compound  symmetry  case  functional  remark  magnetic moment [μB/atom]  measured
hexagonal FeInO3  #194  -1% isotropic strain within the (0001) plane  PBEsol  -  0.5  -
rhombohedral PS3Ti  #148  -1% isotropic strain within the (0001) plane  LDA  -  0.1  -
NaVFeF7  Cmcm  -  PBE+U  -  0.0  -
C14 Laves phase Fe2Ti  #194  uniaxially strained by +1.2% along [0001]  PBE  doubtful  0.9  -
tetragonal MoO6Sr2Ti  #87  +2% equibiaxial strain in (110), other strain components zero  PBEsol  -  0.0  -
Heusler Co2GaMn  -  -  TPSS  -  1.0  saturation moment per atom = 1.035 μB (5 K, magnetometry)
tetragonal AsMn3Pt  #115  -  TPSS  -  0.0  -
ClINi  -  nanosheet, biaxially strained in plane by +1%  PBE+U  -  0.7  -
CoPt  P63/mmc  spins ferromagnetic  PBEsol  -  1.1  CoPt (tetragonal, P4/mmm): saturation moment per atom = 1.18 μB (low temperature)
hexagonal Co5Ge3Ni2Si  #187  pressurized to 12 GPa  r²SCAN  -  0.3  -
BaMnWHfO6  F-43m  -  PBEsol  doubtful  0.4  -
rutile manganese(II) fluoride  -  -  PBE  -  0.0  -
orthorhombic GdIn4Lu4Pd2  #55  -  PBE+U  -  0.7  -
orthorhombic NbO8TiV2  #71  -  RPBE  -  0.2  -
rhombohedral C2CoFeO6  #148  -2.4% isotropic strain within the (0001) plane  PBEsol  -  0.7  -
triclinic CuGeH12N2O6  #2  -  r²SCAN  -  0.0  -